Crystal  Symmetry  Method  Volume [Å³ per atom]  measured
Cu<sub>2</sub>I<sub>2</sub>Te<sub>3</sub>  R-3m  r2SCAN+rVV10  30.8  -
BiCaF<sub>6</sub>K  Cmcm  r2SCAN meta-GGA  15.2  -
O<sub>49</sub>Te<sub>24</sub>  P1  r2SCAN+rVV10  15.0  -
AuHg  R-3m  r2SCAN meta-GGA  19.8  -
I<sub>2</sub>Mn<sub>10</sub>Pd<sub>33</sub>Rh  Amm2  r2SCAN meta-GGA  15.9  -
beta-zinc oxalate  -  r2SCAN meta-GGA  10.4  -
Cu2ReO5  P-1  r2SCAN meta-GGA  13.4  -
Ga<sub>4</sub>Ir<sub>3</sub>Ru  Im-3m  r2SCAN meta-GGA  13.7  -
BaIn<sub>2</sub>Pd  Cmcm  r2SCAN meta-GGA  27.3  -
GeO<sub>7</sub>Zr<sub>3</sub>  P-1  r2SCANh  12.2  -
IrO<sub>6</sub>Sn<sub>2</sub>  Pmma  r2SCAN meta-GGA  11.6  -
B<sub>2</sub>Co<sub>3</sub>Y  P6/mmm  r2SCAN meta-GGA  10.7  volume = 11.11 Å³/atom (diffraction)